Simulation summary

Within DFT (PBE), rutile germanium dioxide is found to have a theoretical E_g (direct) of 1.201 eV. In the lab, it shows a band gap of 4.68 eV (rutile, 10 K, optical absorption).